DFT results

When Y2Co3Al (R-3m) is calculated with PET-OMat-S (machine-learned potential), the atomic volume is 16.0 Å^3/atom. We ran LDA on LaSi₂NbO₈ (I4̄m2) and found that its atomic volume is 11.6 Å^3/atom. When Lu₄Pd₃PtBi₄ (P4̄3m) is calculated with PET-OMat-S (machine-learned potential), the atomic volume is 24.6 Å^3/atom. We ran r2SCAN+D4+SOC on InGa₂B₂P₅ (R3m) (at a pressure of 1.5 GPa) and found that its atomic volume is 17.3 Å^3/atom. When Be₂ZnCdS₄ (Pc) is calculated with GGA-PBEsol, the atomic volume is 17.6 Å^3/atom. When Na₂H₄O₂BrI (Pmm2) is calculated with MACE-MPA-0 (machine-learned potential), the atomic volume is 18.3 Å^3/atom. We ran SevenNet-l3i5+D3(BJ) (machine-learned potential) on Zn₆S₃Se₂Te (P3m1) (biaxial ε∥ = -0.75%, (0001) plane) and found that its atomic volume is 21.8 Å^3/atom. We ran HSE06 on rhombohedral BaBiO₃ (biaxial ε∥ = +2.25%, (112̄0) plane) and found that its atomic volume is 16.7 Å^3/atom. Experimentally, unstrained BaBiO3 (R-3) has a volume of 16.58 Å³/atom (diffraction).